{"compound": "CoNiAl", "space_group": "Cm, No. 8", "system": "ε_biax = +2% in the (001) plane", "method": "DFT (LDA)", "DOS within ~0.2 eV of EF [states/eV per atom]": 1.011, "spin polarization around the Fermi energy [%]": -24.89, "maximum atom-resolved spin moment [μ_B]": 0.456}
{"compound": "Au3In5Sn3Sb", "space_group": "Amm2, No. 38", "system": "ε_biax = +0.75% in the (001) plane", "method": "MACE-MPA-0 (machine-learned potential)", "volume [A^3/atom]": 27.3}
{"compound": "ZrSe2", "space_group": "P42/nmc", "method": "SCAN", "calculated minimum direct energy gap [eV]": 0.898, "experiment": "ZrSe2 (P-3m1): smallest direct gap = 1.61 eV"}
{"compound": "Ba2BiTaO6", "space_group": "Pmm2", "method": "DFT (PBE)", "remark": "doubtful: it includes the strain energy of another functional's geometry", "heat of formation [eV per atom]": -2.45}
{"compound": "Al5GaN6", "space_group": "P4/mmm", "method": "DFT (r2SCAN)", "CBM effective mass [m₀]": 0.54}
{"compound": "MgScAlO4", "space_group": "R3m, No. 160", "system": "ε_biax = +1.5% in the (0001) plane", "method": "rigid-ion Morse (force field)", "volume [A^3/atom]": 10.9}
{"compound": "Ag2Cd", "space_group": "I4/mmm, No. 139", "system": "ε_biax = +1.5% in the (001) plane", "method": "DFT (PBEsol)", "remark": "doubtful", "energy relative to the unstrained structure [meV atom⁻¹]": 2.410}
{"compound": "MoVTe4", "space_group": "P-6m2, No. 187", "system": "ε_biax = +0.75% in the (0001) plane", "method": "DFT (r2SCAN)", "DOS within ~0.2 eV of EF [states/eV per atom]": 0.147, "spin polarization around the Fermi energy [%]": 41.73, "maximum atom-resolved spin moment [μ_B]": 1.251}
{"compound": "chalcopyrite In0.5Ga0.5P", "system": "+3% biaxial (001) strain at constant perpendicular cell length", "method": "GFN1-xTB (tight binding)", "energy relative to the unstrained structure [meV atom⁻¹]": 19.94, "⟨σ∥⟩ (tension positive) [GPa]": 4.133}
{"compound": "CsSb", "space_group": "P63/mmc", "method": "DFT (LDA)", "heat of formation [eV per atom]": 0.60}
{"compound": "ZrCl", "system": "2D sheet, in-plane strain: +1.6%, biaxial", "method": "DFT (r2SCAN)", "min. optical phonon freq. at Γ (imag. as negative) [1/cm]": 97.32}
{"compound": "HgZn3SeSTe2", "space_group": "Cm, No. 8", "method": "DFT (LDA)", "volume [A^3/atom]": 25.4}
{"compound": "CrGeTe3", "system": "2D sheet", "method": "DFT (LDA)", "ionisation energy [eV]": 5.10}
{"compound": "TiTaN", "space_group": "Cmmm, No. 65", "system": "+1.8% shear, axes [100] and [001]", "method": "PW91", "DOS within ~0.2 eV of EF [states/eV per atom]": 0.553, "energy relative to the unstrained structure [meV atom⁻¹]": 1.819, "τ [GPa]": 2.466}
{"compound": "YCuZn", "space_group": "Imm2, No. 44", "method": "PET-OMat-S (machine-learned potential)", "remark": "without LO-TO splitting", "maximum zone-center phonon frequency (no LO-TO splitting) [1/cm]": 194}
{"compound": "MoReS2Se2", "space_group": "Cm, No. 8", "system": "ε_biax = +0.8% in the (100) plane", "method": "PBE+D3(BJ)", "DOS within ~0.2 eV of EF [states/eV per atom]": 0.443, "energy relative to the unstrained structure [meV atom⁻¹]": 1.272, "⟨σ∥⟩ (tension positive) [GPa]": 1.387}
{"compound": "ordered Ge0.5Si0.5O2", "space_group": "Cmmm, No. 65", "system": "ε_biax = +1.5% in the (001) plane", "method": "PET-OMAD-S+D3(BJ) (machine-learned potential)", "volume [A^3/atom]": 8.7}
{"compound": "SnO", "system": "2D sheet", "method": "DFT (LDA)", "ionisation energy [eV]": 5.64}
{"compound": "Al", "system": "ε_biax = +1% in the (001) plane", "method": "PBEsol+D3(BJ)", "remark": "doubtful", "energy relative to the unstrained structure [meV atom⁻¹]": 2.254}
{"compound": "GeO2", "system": "2D sheet", "method": "DFT (PBEsol)", "EA [eV]": 5.54}
{"compound": "ordered In0.5Ga0.5Se", "space_group": "I222, No. 23", "method": "DFT (PBEsol)", "volume [A^3/atom]": 24.4}
{"compound": "KY2CuS4", "space_group": "Cmcm", "method": "PET-OMAD-S+D3(BJ) (machine-learned potential)", "volume [A^3/atom]": 21.0, "experiment": "volume = 22.50 Å³/atom (diffraction)"}
{"compound": "MgTiO3", "space_group": "Pm-3m", "method": "DFT (PBE)", "polycrystalline shear modulus in the Voigt-Reuss-Hill approximation [GPa]": 86.03, "aggregate Young's modulus Y (VRH) [GPa]": 222.7, "C11 [GPa]": 332.9, "C12 [GPa]": 104.2, "C44 [GPa]": 71.03}
{"compound": "Heusler AuCuZn2", "space_group": "Fm-3m, No. 225", "method": "DFT (PBEsol)", "volume [A^3/atom]": 13.9, "experiment": "volume = 14.38 Å³/atom (diffraction)"}